Calculated properties

When C$_{12}$H$_{18}$BrN$_4$O$_3$Re (P$\bar{1}$) is calculated with r²SCAN+rVV10, the m$_e$* is 9.20 m₀.
We ran r²SCAN shifted to the HSE06 gap+SOC on Na$_2$BiInBr$_6$ (R3) and found that its calculated absorption onset relative to the band gap is 0.03 eV, its energy at which direct absorption first reaches 10 per micrometre is 2.28 eV, its direct absorption coefficient at 589 nm is 3.4 per μm and its ideal solar cell efficiency for a 0.5 μm thick absorber with direct absorption only is 20.4 %.
We ran r²SCAN shifted to the HSE06 gap on KNiPaS4 (P-1) and found that its refractive index n (λ → ∞) is 2.56, its ε$_∞$ is 6.56, its index of refraction at 589 nm is 3.03, its birefringence in the long-wavelength limit is 0.409, its refractive-index anisotropy at 589 nm is 0.805 and its energy at which direct absorption first reaches 1 per micrometre is 2.19 eV.
We ran DFT-r2SCAN on SrIrPdAl$_2$ (P4/nmm) and found that its occupation n_5d per Ir atom is 8.4, its Ir 5d-band center vs. E$_F$ (occupied states) is -2.59 eV, its occupation n_4d per Pd atom is 9.4, its Pd 4d-band center vs. E$_F$ (occupied states) is -3.66 eV, its occupation n_3p per Al atom is 2.1 and its Al 3p-band center vs. E$_F$ (occupied states) is -3.14 eV.
When Rb$_2$EuMgSb$_2$ (P$\bar{4}$m2) is calculated with r²SCAN+rVV10, the m$_e$* (∥ ab) is 0.29 m₀ and the electron effective mass along c is 0.39 m₀.
When CdS (cadmium(II) sulfide) (R3m) is calculated with DFT-HSE06, the calculated minimum direct band gap is 2.17 eV and the calculated E$_g$^SOC is 2.16 eV. Experimentally, CdS (P63mc) has a band gap of 2.42 eV. Experimentally, CdS (phase not stated) has a band gap of 2.43 eV (298 K, direct, bulk value).
We ran r²SCAN+rVV10 on Ba5Ag2N (Fmmm) and found that its calculated bandgap energy is 0.00 eV.
We ran DFT-HSE06 on CaAl$_2$Cl$_8$ (I4$_1$/acd) and found that its calculated minimum direct band gap is 6.95 eV and its calculated E$_g$^SOC is 6.92 eV.